First-principles data

Within r2SCAN, CaZrAg2Pb2 (P-62m, #189) is found to have a formation energy from the elements of -0.27 eV/atom.
Pt2NiAg2Cu7 (Pmmm, #47) was studied in r2SCAN (remark: doubtful: it includes the strain energy of another functional's geometry), where its formation energy from the elements equals -0.01 eV/atom.
Ti3W3Al2C4 (P3m1, #156) was studied in TPSS (remark: doubtful: it includes the strain energy of another functional's geometry), where its formation energy from the elements equals -0.57 eV/atom.
WReSe4 (P-6m2, #187) was studied in rev-vdW-DF2, where its formation energy from the elements equals -0.31 eV/atom.
Within TPSS, ScTaBO (P-6m2) (remark: doubtful: it includes the strain energy of another functional's geometry) is found to have a formation energy from the elements of -1.24 eV/atom.
SbNbF8 (C2/m) was studied in r2SCAN (remark: doubtful: it includes the strain energy of another functional's geometry), where its formation energy from the elements equals -2.76 eV/atom.
Within SevenNet-0 (machine-learned potential), Mn2RhCo (Fm-3m) is found to have a formation energy from the elements of -0.10 eV/atom.
K2Sb4S7 (C2/c, #15) was studied in PBEsol, where its formation energy from the elements equals -0.57 eV/atom.
Hf3V2N5 (R-3m, #166) was studied in PBE, where its formation energy from the elements equals -1.40 eV/atom.
Within r2SCAN, ordered GeZr0.5Hf0.5O3 (Pmm2, #25) is found to have a formation energy from the elements of -2.40 eV/atom.
Within PW91, ordered In0.5Al0.5N (Pna21, #33) (remark: doubtful: it includes the strain energy of another functional's geometry) is found to have a formation energy from the elements of -0.81 eV/atom.
Within SevenNet-l3i5 (machine-learned potential), Fe2AuGa (Fm-3m, #225) is found to have a formation energy from the elements of 0.08 eV/atom.
TiAlO3 (R32, #155) was studied in SevenNet-0 (machine-learned potential), where its formation energy from the elements equals -2.92 eV/atom.
AlB5Sb6 (P-62m, #189) was studied in PET-OMAD-S (machine-learned potential) (remark: doubtful: it includes the strain energy of another functional's geometry), where its formation energy from the elements equals 0.88 eV/atom.
Within LDA, HfZr2S6 (P-3m1, #164) is found to have a formation energy from the elements of -1.49 eV/atom.
Within PBE, Pb2HfRuO6 (P4/mmm, #123) is found to have a formation energy from the elements of -1.74 eV/atom.
AuBiCl4 (Cmmm, #65) was studied in r2SCAN+D3(BJ), where its formation energy from the elements equals -0.74 eV/atom.
Within PBEsol, AuTe2I (Pmma, #51) is found to have a formation energy from the elements of -0.18 eV/atom.
Within PBE, thortveitite-type In2Ge2O7 (C2/m) (remark: doubtful: it includes the strain energy of another functional's geometry) is found to have a formation energy from the elements of -1.60 eV/atom.
Sn4Pb4C5Ge3 (P3m1) was studied in LDA (remark: doubtful: it includes the strain energy of another functional's geometry), where its formation energy from the elements equals 0.95 eV/atom.
Within PBE, TaNbP2 (Imm2) is found to have a formation energy from the elements of -1.01 eV/atom.
ordered Ta0.5Nb0.5N (I41/amd, #141) was studied in MACE-MPA-0 (machine-learned potential), where its formation energy from the elements equals -0.92 eV/atom.
YAlAs2 (P4/mmm) was studied in r2SCAN+rVV10, where its formation energy from the elements equals -0.87 eV/atom.
VPt2Se4Te2 (C2/m) was studied in PBE (remark: doubtful: it includes the strain energy of another functional's geometry), where its formation energy from the elements equals -0.33 eV/atom.
Within r2SCAN, PdNiSi2 (Pmc21, #26) (remark: doubtful: it includes the strain energy of another functional's geometry) is found to have a formation energy from the elements of -0.48 eV/atom.
Within MACE-MPA-0 (machine-learned potential), NbPt3 (Pm-3m, #221) is found to have a formation energy from the elements of -0.50 eV/atom.
Within PBE, titanium nickelide (P4/nmm, #129) (remark: doubtful: it includes the strain energy of another functional's geometry) is found to have a formation energy from the elements of -0.30 eV/atom. Experimentally, TiNi (B2, Pm-3m) has a formation enthalpy of -67 kJ/mol.
Cu6SnSb (Pmm2, #25) was studied in PBE, where its formation energy from the elements equals 0.03 eV/atom.
TiTa (R-3m, #166) was studied in SCAN (remark: doubtful: it includes the strain energy of another functional's geometry), where its formation energy from the elements equals 0.15 eV/atom.
Within PBE, GaAlNSb (Pmm2, #25) is found to have a formation energy from the elements of -0.20 eV/atom.
Within r2SCAN, Mn2FeNi3 (Pmmm, #47) (remark: doubtful: it includes the strain energy of another functional's geometry) is found to have a formation energy from the elements of 0.01 eV/atom.
LiTaO3 (P4/mbm) was studied in PBEsol, where its formation energy from the elements equals -2.70 eV/atom. In the lab, LiTaO3 (rhombohedral, R3c) shows a formation enthalpy of -1416 kJ/mol (powder, 298 K, oxide melt solution calorimetry with thermochemical cycle).